We ran r2SCAN meta-GGA on C54 TiGe$_2$ [Fddd] (-2% biaxial strain in the (100) plane) and found that its a is 5.090 Å, its b-axis lattice constant is 8.453 Å, its c-axis lattice parameter is 8.557 Å, its calculated density is 6.969 g cm⁻³, its nearest-neighbor distance averaged over all atoms is 2.580 Å and its minimum first-shell coordination distance d$_{min}$ of Ti is 2.580 Å. Experiment gives TiGe2 (Fddd) a = 8.611, b = 5.031, c = 8.789 Å (powder XRD, on the paper's own axes). Experiment gives unstrained TiGe2 (TiSi2 type, Fddd) a density of 6.69 g/cm³ (X-ray).

When Ca$_4$Pt$_2$FeNiN$_2$ [I4/mmm] is calculated with r2SCAN meta-GGA, the a is 7.013 Å, the c-axis lattice parameter is 7.136 Å, the calculated density is 6.558 g cm⁻³, the nearest-neighbor distance averaged over all atoms is 2.316 Å, the minimum first-shell coordination distance d$_{min}$ of N is 1.783 Å and the distance from nitrogen to the furthest atom in its first coordination sphere is 1.785 Å.

We ran DFT (PBEsol) on LaAlGe$_2$ [P-3m1] and found that its a is 4.293 Å, its c-axis lattice parameter is 11.23 Å, its calculated density is 5.766 g cm⁻³ and its nearest-neighbor distance averaged over all atoms is 2.689 Å.

We ran HSE06 hybrid DFT on LaAgCdSb2 [P3m1] (at 1 GPa) and found that its a is 4.667 Å, its c-axis lattice parameter is 7.476 Å, its calculated density is 7.096 g cm⁻³, its nearest-neighbor distance averaged over all atoms is 2.913 Å, its minimum first-shell coordination distance d$_{min}$ of Cd is 2.851 Å and its distance from cadmium to the furthest atom in its first coordination sphere is 2.877 Å.